Relaxed structures from a DFT study of B on O's site in Nb2O5 (C2/c)

They can include metastable forms and reference structures, such as a clean host or a free molecule. Learned potentials proposed many of the starting structures, and made any amorphous part.

A periodic cell (BNb20O49, charge +3), relaxed in r2SCAN with forces of up to 0.42 eV/Å left:
70
Lattice="6.3972 -7.3394 0.0298 -7.8231 -2.4465 5.3619 -4.9713 -7.3394 -5.4214" pbc="T T T"
Nb -0.689 -13.521 -4.074
Nb -3.466 -11.04 -4.139
O -5.317 -6.924 -4.12
Nb -3.562 -6.124 -4.088
O -1.715 -10.158 -3.45
O -1.746 -15.086 -3.433
O -4.264 -9.514 -3.037
O 2.083 -12.015 -2.835
O -7.122 -10.074 -2.573
O -0.714 -12.541 -2.543
O -0.698 -7.628 -2.534
O -3.227 -11.87 -2.057
O 3.152 -9.411 -2.058
O -3.215 -7.001 -2.081
Nb -4.231 -8.56 -1.486
O -6.034 -12.66 -1.372
Nb -1.407 -10.989 -1.38
Nb 2.243 -10.914 -1.401
Nb -7.782 -8.51 -1.398
O -6.005 -7.79 -1.414
Nb -1.443 -6.126 -1.383
O 0.34 -5.375 -1.364
Nb -4.241 -13.333 -1.327
O 0.408 -10.378 -1.268
Nb 2.088 -6.158 -1.302
O -8.841 -11.877 -0.752
O -2.439 -9.435 -0.751
O -2.461 -14.327 -0.747
O 3.958 -6.995 -0.718
O -2.578 -4.611 -0.652
O -4.973 -10.086 -0.309
O 1.434 -2.782 -0.301
O -4.987 -14.94 -0.23
O 1.455 -7.729 -0.225
O -7.817 -14.424 0.134
O -7.808 -9.52 0.13
O -1.607 -2.232 0.141
O -1.45 -11.948 0.166
O -1.395 -7.093 0.155
O -3.925 -7.731 0.539
O -3.947 -12.585 0.645
O -10.343 -10.147 0.6
O 2.458 -5.301 0.666
O -4.229 -3.065 0.794
O -6.744 -6.838 1.186
B -4.899 -4.228 1.193
O -6.714 -11.793 1.346
Nb -8.468 -11.061 1.29
Nb -4.958 -10.972 1.267
Nb -2.107 -8.646 1.298
Nb -8.57 -6.143 1.295
O -0.29 -4.485 1.343
O -0.351 -9.361 1.381
Nb -2.026 -3.784 1.363
Nb 1.352 -8.432 1.481
Nb -4.938 -6.46 1.486
O -3.166 -10.17 1.978
O -9.579 -7.684 1.95
O -3.168 -5.277 1.987
O -5.599 -4.422 2.343
O -5.67 -9.447 2.428
O 0.629 -6.995 2.482
O -2.21 -7.609 2.808
O -8.533 -5.179 2.84
O -4.73 -6.941 3.403
O -4.685 -2.057 3.371
Nb -2.848 -10.972 4.023
Nb -2.827 -6.08 4.039
O -1.055 -10.268 4.052
Nb -5.66 -3.542 4.155

A periodic cell (BNb20O49, charge -2, atomic moments summing to 0.7 μB), relaxed in r2SCAN with forces of up to 0.19 eV/Å left:
70
Lattice="6.3972 -7.3394 0.0298 -7.8231 -2.4465 5.3619 -4.9713 -7.3394 -5.4214" pbc="T T T"
Nb -0.705 -13.512 -4.053
O -5.322 -6.919 -4.077
Nb -3.542 -6.171 -4.078
Nb -3.587 -11.06 -4.045
O -1.74 -15.043 -3.403
O -1.742 -10.156 -3.406
O 2.083 -11.947 -2.989
O -4.252 -9.511 -2.898
O -7.142 -10.066 -2.615
O -0.703 -12.518 -2.508
O -0.718 -7.556 -2.549
O -3.225 -11.872 -2.022
O 3.253 -9.326 -2.015
O -3.253 -6.966 -2.032
Nb 2.008 -10.822 -1.545
O 0.252 -10.039 -1.459
Nb -4.231 -13.445 -1.368
Nb -1.422 -10.991 -1.357
Nb -7.817 -8.55 -1.397
O -6.047 -7.808 -1.41
Nb -1.443 -6.021 -1.382
O -5.997 -12.667 -1.331
Nb -4.245 -8.512 -1.349
Nb 2.137 -6.086 -1.293
O 0.359 -5.325 -1.332
O -2.53 -4.527 -0.751
O -2.455 -14.331 -0.718
O -8.797 -11.874 -0.702
O -2.45 -9.44 -0.72
O 3.967 -6.979 -0.644
O -4.955 -14.995 -0.251
O -4.989 -10.054 -0.232
O 1.426 -7.633 -0.188
B -4.869 -5.07 -0.18
O 1.438 -2.744 -0.164
O -7.807 -9.535 0.132
O -7.778 -14.4 0.21
O -1.401 -11.96 0.196
O -1.429 -7.044 0.154
O -1.406 -2.185 0.179
O -3.982 -2.816 0.612
O -3.964 -12.587 0.671
O -10.321 -10.171 0.651
O -3.913 -7.772 0.664
O 2.444 -5.262 0.747
Nb -8.529 -11.076 1.335
Nb -4.921 -11.008 1.332
O -0.348 -9.359 1.33
Nb -2.109 -8.572 1.327
O -6.83 -6.948 1.265
Nb -8.55 -6.143 1.307
O -0.403 -4.433 1.32
Nb -2.232 -3.771 1.297
O -6.713 -11.748 1.367
Nb 1.431 -8.621 1.36
Nb -5.018 -6.331 1.489
O -3.122 -10.125 1.964
O -9.612 -7.695 1.961
O -3.111 -5.294 2.091
O -5.643 -9.455 2.483
O 0.698 -7.056 2.492
O -5.678 -4.69 2.548
O -8.491 -5.153 2.85
O -2.095 -7.628 2.903
O -4.651 -2.096 3.346
O -4.589 -7.006 3.519
O -1.023 -10.232 4.046
Nb -5.665 -3.645 4.042
Nb -2.825 -10.976 4.056
Nb -2.797 -6.082 4.078

A periodic cell (BNb20O49, atomic moments summing to 0.9 μB), relaxed in r2SCAN with forces of up to 0.27 eV/Å left:
70
Lattice="6.3972 -7.3394 0.0298 -7.8231 -2.4465 5.3619 -4.9713 -7.3394 -5.4214" pbc="T T T"
Nb -0.711 -13.54 -4.117
Nb -3.558 -11.083 -4.077
O -5.336 -6.923 -4.088
Nb -3.55 -6.188 -4.042
O -1.726 -15.059 -3.405
O -1.735 -10.162 -3.436
O -4.261 -9.544 -2.926
O 2.044 -12.094 -2.701
O -0.719 -12.514 -2.579
O -7.12 -10.058 -2.572
O -0.704 -7.512 -2.563
O 3.14 -9.436 -2.051
O -3.179 -11.871 -2.035
O -3.202 -7.044 -2.009
O 0.378 -9.834 -1.928
Nb -1.195 -10.865 -1.52
Nb -4.186 -13.362 -1.363
O -5.994 -12.695 -1.403
Nb -4.227 -8.599 -1.369
Nb -7.784 -8.538 -1.385
O -6.003 -7.802 -1.375
Nb 1.942 -10.949 -1.286
Nb -1.485 -6.058 -1.317
Nb 2.087 -6.098 -1.34
O 0.322 -5.342 -1.325
O -2.41 -14.311 -0.696
O -8.842 -11.876 -0.728
O -2.352 -9.479 -0.697
O 3.935 -6.989 -0.687
O -2.599 -4.59 -0.656
O -4.9 -10.05 -0.193
O 1.424 -7.625 -0.163
O 1.43 -2.744 -0.177
O -4.942 -14.917 -0.128
B -6.141 -4.762 -0.072
O -7.797 -14.414 0.141
O -7.813 -9.51 0.149
O -1.495 -2.215 0.139
O -1.055 -12.08 0.172
O -1.391 -7.077 0.194
O -3.841 -12.557 0.643
O -3.915 -7.661 0.618
O -10.318 -10.16 0.661
O 2.444 -5.275 0.686
O -4.048 -2.85 0.652
O -6.697 -11.762 1.07
O -0.338 -9.377 1.328
Nb -2.109 -8.615 1.335
Nb -8.555 -6.262 1.335
O -0.382 -4.457 1.329
Nb -2.164 -3.739 1.323
Nb -8.488 -11.051 1.352
Nb -4.956 -11.083 1.351
Nb 1.428 -8.584 1.402
O -6.782 -6.963 1.369
Nb -4.951 -6.272 1.461
O -3.15 -10.125 1.994
O -9.634 -7.7 2.03
O -3.168 -5.252 2.008
O -5.707 -9.53 2.481
O 0.711 -7.079 2.549
O -5.685 -4.613 2.497
O -8.503 -5.151 2.794
O -2.149 -7.602 2.855
O -4.675 -6.975 3.411
O -4.655 -2.082 3.379
Nb -2.889 -11.009 3.994
Nb -5.686 -3.627 4.034
O -1.087 -10.276 4.064
Nb -2.812 -6.048 4.054

A periodic cell (BNb20O49, charge +2, atomic moments summing to 0.9 μB), relaxed in r2SCAN with forces of up to 0.24 eV/Å left:
70
Lattice="6.3972 -7.3394 0.0298 -7.8231 -2.4465 5.3619 -4.9713 -7.3394 -5.4214" pbc="T T T"
Nb -0.712 -13.489 -4.065
Nb -3.575 -11.06 -4.142
O -5.323 -6.904 -4.104
Nb -3.551 -6.194 -4.067
O -1.752 -10.148 -3.498
O -1.724 -15.043 -3.399
O -4.238 -9.525 -2.93
O 2.142 -11.989 -2.811
O -0.678 -12.496 -2.551
O -7.048 -10.048 -2.511
O -0.683 -7.676 -2.486
O -3.256 -11.892 -2.055
O 3.18 -9.389 -2.051
O -3.212 -6.986 -2.055
Nb -1.569 -10.898 -1.556
Nb -4.272 -13.437 -1.378
O -6.037 -12.659 -1.372
Nb 2.402 -10.941 -1.352
Nb -7.822 -8.497 -1.382
Nb -4.286 -8.498 -1.421
O -6.036 -7.734 -1.405
Nb -1.365 -6.171 -1.387
O 0.367 -5.356 -1.36
Nb 2.146 -6.122 -1.326
O 0.473 -10.831 -0.819
O -2.43 -14.303 -0.703
O -8.828 -11.857 -0.725
O -2.425 -9.406 -0.693
O 3.957 -6.974 -0.701
O -2.52 -4.634 -0.668
O -4.962 -10.034 -0.253
O -4.953 -14.907 -0.169
O 1.424 -7.677 -0.226
O 1.4 -2.726 -0.237
O -7.812 -14.399 0.128
B 0.238 -11.93 0.062
O -1.442 -2.201 0.129
O -1.124 -12.056 0.182
O -7.793 -9.507 0.161
O -1.38 -7.077 0.194
O -3.836 -12.528 0.637
O -3.944 -7.627 0.589
O -10.322 -10.136 0.653
O 2.45 -5.271 0.677
O -3.911 -2.821 0.693
Nb -8.469 -11.052 1.266
Nb -4.93 -10.995 1.286
Nb -2.094 -8.601 1.326
O -6.737 -6.921 1.299
Nb -8.578 -6.184 1.322
O -0.374 -4.455 1.298
O -6.707 -11.798 1.372
O -0.334 -9.337 1.391
Nb 1.46 -8.597 1.368
Nb -4.983 -6.259 1.436
Nb -2.141 -3.697 1.392
O -3.152 -10.132 1.98
O -9.541 -7.706 1.993
O -3.195 -5.237 1.978
O -5.663 -9.485 2.451
O 0.718 -7.082 2.501
O -5.694 -4.591 2.495
O -8.521 -5.142 2.818
O -2.166 -7.597 2.851
O -4.714 -6.935 3.374
O -4.612 -2.074 3.367
Nb -2.771 -10.928 4.036
Nb -2.834 -6.071 4.024
Nb -5.639 -3.617 4.023
O -1.029 -10.185 4.075

A periodic cell (BNb20O49, charge +5), relaxed in r2SCAN with forces of up to 0.39 eV/Å left:
70
Lattice="6.3972 -7.3394 0.0298 -7.8231 -2.4465 5.3619 -4.9713 -7.3394 -5.4214" pbc="T T T"
Nb -3.445 -11.018 -4.053
O -5.278 -6.926 -4.078
Nb -3.537 -6.091 -4.125
Nb -0.647 -13.552 -4.012
O -1.764 -15.104 -3.446
O -1.698 -10.157 -3.441
O -4.284 -9.495 -3.078
O 2.133 -11.915 -2.879
O -7.074 -10.055 -2.626
O -0.722 -12.548 -2.504
O -0.712 -7.585 -2.55
O -3.234 -11.865 -2.068
O 3.114 -9.261 -2.097
O -3.22 -6.964 -2.098
Nb -4.252 -8.5 -1.532
O -6.034 -7.77 -1.465
Nb -4.281 -13.364 -1.426
O -6.063 -12.681 -1.434
Nb -1.387 -10.961 -1.384
Nb 2.283 -10.82 -1.448
Nb -7.797 -8.506 -1.425
Nb -1.441 -6.074 -1.428
O 0.429 -10.401 -1.252
O 0.371 -5.401 -1.312
Nb 2.045 -6.292 -1.015
O -2.509 -14.335 -0.793
O -2.453 -9.396 -0.765
O -8.824 -11.887 -0.726
O 3.987 -6.97 -0.688
O -2.564 -4.555 -0.706
O -5.011 -14.927 -0.278
O -4.986 -10.003 -0.316
O 1.478 -7.935 -0.251
O 1.407 -2.823 -0.286
O -7.815 -9.507 0.11
O -1.409 -7.04 0.137
O -1.573 -2.181 0.076
O -7.779 -14.415 0.227
O -1.483 -11.924 0.161
O -10.356 -10.146 0.541
O -3.956 -7.662 0.49
O -4.007 -12.559 0.571
O 2.43 -5.365 0.72
O -4.216 -3.219 0.825
O -6.845 -6.883 1.099
Nb -4.895 -10.973 1.205
Nb -2.089 -8.571 1.209
Nb -8.613 -6.101 1.227
Nb -8.463 -11.018 1.27
O -0.25 -4.524 1.346
Nb -1.911 -3.679 1.269
O -6.686 -11.664 1.398
O -0.391 -9.394 1.375
Nb 1.344 -8.589 1.562
B -4.428 -4.307 1.687
Nb -5.166 -7.147 1.811
O -9.581 -7.673 1.919
O -3.316 -5.119 1.91
O -3.181 -10.109 1.952
O -5.565 -4.625 2.344
O -5.556 -8.992 2.356
O 0.609 -7.06 2.41
O -2.351 -7.552 2.74
O -8.593 -5.163 2.793
O -4.662 -2.174 3.308
O -4.762 -6.943 3.673
Nb -2.813 -10.894 3.934
O -1.031 -10.243 4.006
Nb -2.848 -6.134 4.108
Nb -5.696 -3.686 4.173

A periodic cell (BNb20O49, charge +4, atomic moments summing to 0.9 μB), relaxed in r2SCAN with forces of up to 0.30 eV/Å left:
70
Lattice="6.3972 -7.3394 0.0298 -7.8231 -2.4465 5.3619 -4.9713 -7.3394 -5.4214" pbc="T T T"
Nb -3.407 -11.05 -4.111
O -5.318 -6.926 -4.098
Nb -3.588 -6.074 -4.076
Nb -0.698 -13.547 -4.036
O -1.76 -15.098 -3.421
O -1.699 -10.153 -3.438
O -4.258 -9.506 -3.054
O 2.066 -11.96 -2.831
O -7.056 -10.037 -2.623
O -0.716 -12.537 -2.523
O -0.691 -7.595 -2.547
O -3.216 -11.865 -2.059
O 3.169 -9.355 -2.087
O -3.235 -6.986 -2.085
Nb -4.236 -8.54 -1.506
Nb -4.249 -13.334 -1.357
O -6.039 -12.661 -1.398
Nb -1.382 -10.978 -1.368
Nb 2.274 -10.837 -1.417
Nb -7.783 -8.509 -1.427
O -6.031 -7.775 -1.411
Nb -1.439 -6.072 -1.444
O 0.419 -10.359 -1.25
O 0.344 -5.38 -1.296
Nb 2.065 -6.248 -1.243
O -2.498 -14.351 -0.773
O -8.842 -11.905 -0.736
O -2.462 -9.424 -0.749
O 3.988 -6.974 -0.71
O -2.567 -4.551 -0.679
O -5 -10.066 -0.343
O 1.421 -2.818 -0.311
O -5.01 -14.933 -0.243
O 1.501 -7.834 -0.237
O -7.837 -9.558 0.088
O -1.436 -7.044 0.123
O -1.523 -2.159 0.079
O -7.772 -14.414 0.202
O -1.401 -11.982 0.157
O -3.98 -12.566 0.606
O -10.379 -10.156 0.568
O -3.991 -7.7 0.565
O 2.466 -5.331 0.691
O -4.19 -3.146 0.818
Nb -4.959 -10.925 1.24
Nb -2.13 -8.544 1.227
Nb -8.445 -11.045 1.281
O -0.404 -9.349 1.347
O -6.954 -7.063 1.268
Nb -8.627 -6.102 1.26
Nb -1.871 -3.638 1.25
O -6.705 -11.777 1.362
O -0.236 -4.51 1.359
Nb 1.316 -8.508 1.51
Nb -5.174 -6.697 1.661
B -4.397 -4.208 1.685
O -3.305 -5.041 1.934
O -3.16 -10.133 1.959
O -9.637 -7.673 1.963
O -5.56 -4.617 2.277
O -5.644 -9.394 2.396
O 0.63 -7.037 2.462
O -2.242 -7.516 2.76
O -8.528 -5.158 2.816
O -4.671 -2.182 3.289
O -4.687 -7.013 3.519
Nb -2.804 -10.875 3.914
O -1.019 -10.222 3.99
Nb -2.817 -6.122 4.099
Nb -5.67 -3.601 4.226

A periodic cell (BNb20O49, charge -3), relaxed in r2SCAN with forces of up to 0.22 eV/Å left:
70
Lattice="6.3972 -7.3394 0.0298 -7.8231 -2.4465 5.3619 -4.9713 -7.3394 -5.4214" pbc="T T T"
O -5.367 -6.88 -4.21
Nb -0.717 -13.507 -4.085
Nb -3.544 -11.032 -4.042
Nb -3.519 -6.276 -3.954
O -1.757 -15.037 -3.403
O -1.692 -10.197 -3.427
O -4.191 -9.473 -2.992
O 2.115 -11.882 -2.89
O -7.141 -10.059 -2.617
O -0.713 -7.694 -2.553
O -0.671 -12.539 -2.529
O -3.218 -11.894 -2.021
O 3.195 -9.383 -1.962
B -3.534 -6.641 -1.849
Nb -1.578 -6.22 -1.463
O -6.053 -12.658 -1.403
Nb -1.435 -11.019 -1.372
Nb -7.812 -8.536 -1.412
Nb -4.198 -8.532 -1.377
O -6.071 -7.879 -1.364
O 0.349 -5.28 -1.374
Nb -4.292 -13.49 -1.297
Nb 2.165 -10.936 -1.344
O 0.351 -10.258 -1.33
Nb 2.032 -6.008 -1.323
O -8.824 -11.873 -0.763
O -2.414 -14.311 -0.714
O -2.437 -9.475 -0.693
O 3.948 -6.961 -0.68
O -2.439 -4.426 -0.679
O -5.019 -10.08 -0.186
O 1.401 -7.608 -0.183
O -4.922 -5.203 -0.229
O 1.455 -2.754 -0.205
O -4.952 -14.858 -0.135
O -7.823 -9.546 0.137
O -7.832 -14.365 0.153
O -1.362 -11.972 0.179
O -1.403 -7.076 0.231
O -1.391 -2.122 0.193
O -10.331 -10.206 0.63
O -3.894 -12.549 0.689
O -3.968 -7.747 0.738
O 2.444 -5.263 0.687
O -3.959 -2.785 0.686
O -6.702 -11.82 1.349
Nb -8.474 -11.109 1.253
Nb -2.1 -8.553 1.313
O -6.745 -6.885 1.303
Nb -4.967 -6.179 1.327
Nb -8.541 -6.145 1.321
Nb -2.13 -3.752 1.266
Nb -4.935 -10.99 1.364
O -0.345 -9.374 1.359
Nb 1.412 -8.593 1.36
O -0.342 -4.449 1.353
O -9.497 -7.716 1.903
O -3.138 -10.13 2
O -3.152 -5.272 1.984
O -5.712 -9.5 2.504
O 0.696 -7.081 2.531
O -5.674 -4.625 2.474
O -2.105 -7.637 2.904
O -8.515 -5.154 2.853
O -4.655 -6.968 3.36
O -4.682 -2.099 3.362
O -1.048 -10.227 4.024
Nb -2.84 -6.091 4.01
Nb -5.685 -3.637 4.019
Nb -2.856 -10.925 4.05

A periodic cell (BNb20O49, charge -1), relaxed in r2SCAN with forces of up to 0.34 eV/Å left:
70
Lattice="6.3972 -7.3394 0.0298 -7.8231 -2.4465 5.3619 -4.9713 -7.3394 -5.4214" pbc="T T T"
O 0.994 -14.231 -4.23
Nb -3.563 -6.364 -4.163
Nb -0.77 -13.475 -4.079
Nb -3.542 -10.938 -4.036
O -1.662 -10.196 -3.461
O -1.75 -15.049 -3.388
O -4.114 -9.39 -3.005
O -7.099 -10.06 -2.573
O -0.683 -12.543 -2.517
O -0.883 -7.649 -2.549
O -4.223 -5.1 -2.436
O -3.222 -11.859 -2.005
O 3.175 -9.458 -2.02
B -3.832 -6.342 -1.929
O -6.047 -12.636 -1.409
Nb -1.46 -11.015 -1.359
O 0.381 -10.269 -1.45
Nb -7.778 -8.522 -1.399
Nb -4.127 -8.366 -1.373
O -6.051 -7.838 -1.364
Nb -1.425 -6.107 -1.378
O 0.36 -5.307 -1.411
Nb -4.281 -13.423 -1.304
Nb 2.116 -6.059 -1.316
Nb 2.141 -10.85 -1.168
O -2.458 -14.321 -0.709
O -8.821 -11.877 -0.743
O -2.387 -9.409 -0.722
O 3.929 -7.009 -0.713
O -2.411 -4.536 -0.652
O -4.97 -10.017 -0.252
O 1.403 -7.618 -0.172
O 1.435 -2.768 -0.247
O -5.027 -14.782 -0.089
O -5.007 -5.086 -0.07
O -7.813 -14.378 0.145
O -1.391 -11.961 0.179
O -7.826 -9.524 0.161
O -1.39 -7.09 0.175
O -1.405 -2.187 0.175
O -10.321 -10.222 0.542
O -3.908 -12.534 0.663
O -3.926 -7.751 0.733
O 2.451 -5.251 0.69
O -3.934 -2.8 0.662
O -6.701 -11.794 1.335
Nb -8.456 -11.105 1.26
Nb -4.918 -10.953 1.281
O -0.325 -9.378 1.343
Nb -2.104 -8.601 1.329
O -6.777 -6.924 1.292
Nb -8.573 -6.2 1.309
Nb -4.995 -6.223 1.346
Nb -2.09 -3.768 1.346
Nb 1.405 -8.544 1.413
O -0.314 -4.457 1.378
O -9.592 -7.715 1.912
O -3.143 -10.144 1.989
O -3.148 -5.273 1.997
O -5.703 -9.504 2.498
O 0.685 -7.076 2.544
O -5.696 -4.677 2.47
O -8.534 -5.174 2.83
O -2.084 -7.628 2.878
O -4.658 -2.122 3.336
O -4.641 -6.987 3.364
Nb -2.837 -10.985 4.036
O -1.051 -10.245 4.022
Nb -2.829 -6.09 4.013
Nb -5.673 -3.666 3.975

A periodic cell (BNb20O49, charge +1), relaxed in r2SCAN with forces of up to 0.84 eV/Å left:
70
Lattice="6.3972 -7.3394 0.0298 -7.8231 -2.4465 5.3619 -4.9713 -7.3394 -5.4214" pbc="T T T"
Nb -3.552 -11.103 -4.104
Nb -0.671 -13.524 -4.008
O -5.274 -6.887 -4.021
Nb -3.492 -6.161 -4.014
O -1.746 -15.036 -3.395
O -1.754 -10.119 -3.388
O -4.279 -9.539 -2.989
O 2.227 -12.024 -2.744
O -0.649 -7.46 -2.598
O -0.674 -12.494 -2.499
O -7.07 -10.048 -2.488
O -3.23 -11.894 -2.036
O 3.163 -9.432 -1.959
Nb -1.3 -5.506 -1.678
Nb -1.463 -10.904 -1.471
B -2.842 -7.179 -1.492
Nb -4.281 -13.431 -1.358
O -6.042 -12.672 -1.379
O 0.327 -10.184 -1.38
Nb -4.516 -8.756 -1.364
Nb -7.88 -8.491 -1.398
O -6.117 -7.701 -1.394
Nb 2.075 -10.943 -1.259
Nb 2.272 -6.135 -1.324
O 0.519 -5.368 -1.175
O -2.432 -14.253 -0.7
O -8.836 -11.889 -0.743
O -2.55 -9.499 -0.725
O 4.014 -7.015 -0.655
O -2.403 -4.352 -0.658
O -1.989 -6.991 -0.442
O -4.954 -14.946 -0.171
O 1.482 -7.65 -0.19
O -4.922 -5.194 -0.197
O 1.436 -2.763 -0.205
O -5.03 -10.186 -0.15
O -7.779 -14.453 0.127
O -7.818 -9.507 0.124
O -1.355 -11.816 0.202
O -1.4 -2.128 0.276
O -3.936 -12.586 0.681
O -10.344 -10.163 0.668
O -4.09 -7.816 0.712
O 2.522 -5.268 0.723
O -3.975 -2.822 0.707
O -0.435 -9.182 1.184
Nb -8.428 -5.949 1.176
Nb -8.534 -10.981 1.326
Nb -2.288 -8.666 1.287
O -6.758 -6.892 1.318
O -0.376 -4.469 1.344
O -6.782 -11.861 1.358
Nb -5.034 -11.162 1.426
Nb 1.38 -8.591 1.355
Nb -4.962 -6.194 1.35
Nb -2.145 -3.702 1.403
O -9.487 -7.613 1.788
O -3.111 -10.204 2.04
O -3.176 -5.248 1.986
O -5.656 -9.534 2.485
O 0.69 -7.072 2.523
O -5.713 -4.618 2.471
O -2.143 -7.556 2.731
O -8.556 -5.353 2.942
O -4.628 -6.982 3.356
O -4.679 -2.081 3.365
O -1.049 -10.283 4.027
Nb -2.841 -6.091 4.043
Nb -5.655 -3.665 4.024
Nb -2.805 -11.042 4.081

A periodic cell (BNb20O49, charge +1, atomic moments summing to 1.8 μB), relaxed in r2SCAN with forces of up to 0.31 eV/Å left:
70
Lattice="6.3972 -7.3394 0.0298 -7.8231 -2.4465 5.3619 -4.9713 -7.3394 -5.4214" pbc="T T T"
Nb -3.564 -6.05 -4.176
Nb -0.682 -13.497 -4.066
Nb -3.402 -11.031 -4.079
O -5.328 -6.879 -4.083
O -1.648 -10.249 -3.47
O -1.749 -15.033 -3.406
O 2.155 -12.069 -2.786
O -3.636 -8.845 -2.784
O -1.281 -7.876 -2.551
O -0.744 -12.537 -2.516
O -7.102 -10.014 -2.495
B -2.658 -7.944 -2.384
O -3.265 -11.736 -2.018
O 3.177 -9.464 -1.974
O 0.285 -5.482 -1.452
Nb -4.277 -13.321 -1.416
O -6.066 -12.63 -1.386
O 0.36 -10.215 -1.355
Nb -7.899 -8.477 -1.374
O -6.103 -7.731 -1.399
Nb 2.102 -6.1 -1.389
Nb -1.424 -10.977 -1.339
Nb 2.087 -10.998 -1.271
Nb -1.542 -6.053 -1.334
Nb -4.455 -8.538 -0.966
O -8.884 -11.887 -0.755
O -2.515 -14.281 -0.707
O 3.905 -6.988 -0.681
O -2.406 -9.475 -0.569
O -2.446 -4.528 -0.638
O -5.058 -14.885 -0.313
O -4.988 -10.174 -0.23
O 1.394 -7.639 -0.225
O -4.983 -5.17 -0.18
O 1.393 -2.635 -0.144
O -7.854 -14.396 0.16
O -1.409 -11.996 0.175
O -7.81 -9.455 0.203
O -1.451 -7.082 0.196
O -1.425 -2.143 0.217
O -10.354 -10.045 0.53
O -3.954 -12.644 0.68
O -3.952 -7.68 0.729
O 2.389 -5.25 0.654
O -3.937 -2.795 0.68
Nb -8.47 -11.144 1.048
O -6.749 -11.802 1.323
Nb -2.048 -8.655 1.344
Nb 1.474 -8.559 1.342
O -6.756 -6.914 1.329
Nb -8.535 -6.178 1.32
Nb -4.918 -11.142 1.443
O -0.298 -9.363 1.416
Nb -5.023 -6.081 1.429
Nb -2.112 -3.676 1.406
O -0.288 -4.252 1.486
O -3.177 -10.139 1.993
O -9.611 -7.72 1.961
O -3.151 -5.236 2.022
O -5.727 -9.539 2.448
O 0.721 -6.988 2.484
O -5.721 -4.591 2.504
O -8.541 -5.17 2.844
O -2.137 -7.626 2.899
O -4.696 -6.974 3.369
O -4.668 -2.057 3.373
O -1.126 -10.176 4.005
Nb -2.825 -6.145 3.983
Nb -5.764 -3.542 4.039
Nb -2.888 -10.981 4.057

A periodic cell (BNb20O49, charge +3), relaxed in r2SCAN with forces of up to 0.52 eV/Å left:
70
Lattice="6.3972 -7.3394 0.0298 -7.8231 -2.4465 5.3619 -4.9713 -7.3394 -5.4214" pbc="T T T"
Nb -3.585 -6.078 -4.172
Nb -0.721 -13.565 -4.086
Nb -3.576 -11.033 -4.114
O -5.316 -6.895 -4.065
O -1.76 -15.034 -3.401
O -1.719 -10.174 -3.438
O -4.234 -9.46 -2.966
O 2.237 -12.091 -2.744
O -0.639 -12.557 -2.502
O -7.093 -10.039 -2.442
O -1.124 -7.77 -2.399
O -3.241 -11.828 -2.035
O 3.145 -9.435 -1.999
Nb -1.38 -11.098 -1.505
Nb -1.297 -5.677 -1.479
Nb -4.294 -13.359 -1.416
O -6.069 -12.628 -1.371
O 0.339 -10.209 -1.394
Nb -4.467 -8.63 -1.357
Nb -7.879 -8.499 -1.352
O -6.129 -7.675 -1.392
Nb 2.081 -10.95 -1.275
B -2.002 -8.036 -1.336
Nb 2.234 -6.109 -1.327
O 0.464 -5.205 -1.306
O -2.337 -9.322 -0.845
O -2.52 -14.289 -0.692
O -8.877 -11.848 -0.699
O 3.959 -6.985 -0.668
O -2.411 -4.441 -0.646
O -5.074 -14.933 -0.304
O -4.873 -10.15 -0.21
O 1.388 -7.591 -0.202
O -1.572 -7.163 -0.211
O -4.962 -5.161 -0.19
O 1.411 -2.7 -0.216
O -7.814 -14.408 0.15
O -1.47 -11.869 0.184
O -7.842 -9.435 0.24
O -1.432 -2.13 0.249
O -10.39 -10.092 0.621
O -3.973 -7.734 0.648
O -4.006 -12.641 0.703
O 2.474 -5.24 0.723
O -3.963 -2.794 0.668
Nb -8.616 -11.058 1.187
Nb -8.521 -6.053 1.221
O -0.411 -9.255 1.297
Nb 1.37 -8.578 1.341
O -6.78 -6.858 1.28
Nb -4.979 -6.17 1.343
O -0.392 -4.423 1.344
O -6.817 -11.72 1.362
Nb -5.011 -11.1 1.382
Nb -2.235 -8.611 1.386
Nb -2.167 -3.671 1.435
O -3.165 -10.147 2.021
O -9.52 -7.759 1.981
O -3.181 -5.228 2.004
O -5.705 -9.495 2.481
O 0.692 -7.018 2.487
O -5.71 -4.613 2.467
O -2.109 -7.556 2.843
O -8.57 -5.248 2.877
O -4.634 -6.978 3.351
O -4.679 -2.063 3.362
O -1.112 -10.227 3.997
Nb -5.735 -3.603 3.981
Nb -2.849 -11.046 4.055
Nb -2.857 -6.07 4.054
